Simulation summary

compound  space group  system  theory  result  lab value
orthorhombic WYN$_{3}$(100) surface  Ama2, #40  7.5 Å thick layer  hybrid DFT (HSE06)  calculated direct band gap 3.447 eV  -
monoclinic germanium oxide(110) surface  C2/m, #12  11.3 Å thick layer  DFT (LDA)  calculated direct band gap 1.716 eV  bulk GeO2 (rutile, P42/mnm): band gap = 4.68 eV (10 K, optical absorption)
SrAl2Te4  -  (100) film, about 12 Å thick (on the ordered crystal's own axes), with Se for the outermost Te  HSEsol  calculated direct band gap 2.642 eV  -
rhombohedral Zn$_{4}$MgS$_{3}$Te$_{2}$(11$\bar{2}$0) surface  R3m, #160  8.0 Å thick layer  DFT (LDA)  calculated direct band gap 2.143 eV  -
Li2TaO3  C2/m  (010) surface, 4.4 Å film  LAK  calculated direct band gap 2.446 eV  -
tetragonal Pb$_{2}$AcNaS$_{4}$(100) surface  I4/mmm, #139  8.9 Å thick layer  HSEsol  calculated direct band gap 1.697 eV  -
SbGaTe3  P21/m  -  HSE06+D3  calculated direct band gap 0.762 eV  -
orthorhombic K$_{3}$F$_{2}$Br(010) surface  Immm, #71  13.1 Å thick layer  hybrid DFT (HSE06)  calculated direct band gap 4.855 eV  -
trigonal Ga$_{3}$As$_{2}$Sb  P31m, #157  -  HISS  calculated direct band gap 0.737 eV  -
orthorhombic sodium iodate  Pnma, #62  -  hybrid DFT (HSE06)  calculated direct band gap 5.498 eV  -
Cs2RbI3  Immm  (100) surface, 10.6 Å film  hybrid DFT (HSE06)  calculated direct band gap 4.365 eV  -
orthorhombic CdMg$_{2}$Se$_{2}$Te(100) surface  Cmc2$_{1}$, #36  6.5 Å thick layer  HSEsol  calculated direct band gap 3.197 eV  -
monoclinic SnMgPAs(010) surface  Cc, #9  4.2 Å thick layer  hybrid DFT (HSE06)  calculated direct band gap 2.156 eV  -
orthorhombic Pd$_{3}$K$_{2}$Te$_{4}$(001) surface  Fmmm, #69  13.5 Å thick layer  HISS  calculated direct band gap 1.344 eV  -
CaTi2WO8  C2/m  (100) surface, 10.5 Å film  DFT (r2SCAN)  calculated direct band gap 2.251 eV  -
Pb5S4Se  I4/m  -  DFT-PBEsol  calculated direct band gap 0.190 eV  -
tetragonal Pb$_{2}$CsF$_{5}$  I4/mmm, #139  -  hybrid DFT (HSE06)  calculated direct band gap 4.922 eV  -
ZrSn2S5Se  Cm  sheet, 2 layers  HSE06+D3  calculated direct band gap 1.700 eV  -
hexagonal lead sulphide(11$\bar{2}$0) surface  P6$_{3}$/mmc, #194  8.1 Å thick layer  hybrid DFT (HSE06)  calculated direct band gap 1.694 eV  bulk PbS (rocksalt, Fm-3m): smallest direct gap = 0.41 eV (300 K, direct)
trigonal HgMgTe$_{2}$  P3m1, #156  -  hybrid DFT (HSE06)  calculated direct band gap 0.997 eV  -
rhombohedral Ni$_{2}$TiZrGe$_{2}$(11$\bar{2}$0) surface  R3m, #160  8.1 Å thick layer  hybrid DFT (HSE06)  calculated direct band gap 0.472 eV  -
triclinic Tl$_{4}$HgS$_{2}$  P$\bar{1}$, #2  -  r2SCAN+SOC  calculated direct band gap 1.135 eV  -
ScIn2N3  P-3m1  -  hybrid DFT (HSE06)  calculated direct band gap 2.242 eV; hole effective mass (harmonic mean over directions) 0.410 m₀  -
BaZnTiSe4  -  (100) film, about 12 Å thick (on the ordered crystal's own axes), with Te for the outermost Se  hybrid DFT (HSE06)  calculated direct band gap 2.357 eV  -